Computed values

| crystal | symmetry | system | measured | theory | remark | result |
|---|---|---|---|---|---|---|
| Ga3S7 | #4 | - | - | r2SCAN+rVV10 | - | magnetic moment 0.00 μB/atom |
| CaCr2O4 | #51 | - | CaCr2O4 (Pnma): bulk modulus = 183 GPa (295 K, synchrotron X-ray diffraction to 16.2 GPa) | r2SCAN+U | - | bulk modulus 139 GPa |
| Y2Si5 | #1 | - | - | r2SCAN meta-GGA | - | formation energy -0.50 eV/atom |
| VNiGe | #62 | - | - | GGA-PBEsol | - | density 7.99 g/cm³; energy above competing phases -1 meV/atom; states at Fermi level 0.91 per eV per atom |
| YMn4B | #187 | - | - | a learned potential, on a structure that the potential relaxed and DFT didn't | - | volume by a learned potential, on a structure that it relaxed and DFT didn't 13.92 Å³ per atom; formation energy by a learned potential, on a structure that it relaxed and DFT didn't 0.029 eV per atom; energy above rivals by a learned potential, on a structure that it relaxed and DFT didn't 213 meV per atom |
| Cs2Sn2Se3(201) surface | #198 | - | - | r2SCAN meta-GGA | perhaps lowered by a distortion | surface energy 0.12 J/m2 |
| CsBa3V7RuAs8 | #5 | - | - | r2SCAN meta-GGA | - | bulk modulus 60 GPa |
| Mo2OF4 | Cc | - | - | r2SCAN+U | - | shear modulus 28 GPa; Young's modulus 74 GPa |
| ZrSnGe | #63 | - | - | r2SCAN meta-GGA | - | formation energy -0.49 eV/atom |
| Mo4Ir5Ge | #4 | - | - | r2SCAN meta-GGA | - | volume 14.9 Å³/atom |
| AgGa2As | Cmc21 | - | - | r2SCAN+rVV10 | - | magnetic moment 0.00 μB/atom |
| BiSbOSeS | P4/nmm | (113) surface | - | r2SCAN+rVV10 | perhaps lowered by a distortion | surface energy 0.28 J/m2 |
| NiMnS2 | #51 | - | - | r2SCAN+rVV10 | - | magnetic moment 0.00 μB/atom |
| LaAlSiS5 | P31 | - | - | r2SCAN+rVV10 | - | formation energy -1.44 eV/atom |
| Ta2Zn4N | P3 | - | - | r2SCAN meta-GGA | - | density 10.91 g/cm³; energy above competing phases 103 meV/atom; cohesive energy 4.16 eV/atom; states at Fermi level 0.27 per eV per atom |
| SrErCuFeO5 | #99 | - | - | r2SCAN+U | - | bulk modulus 132 GPa |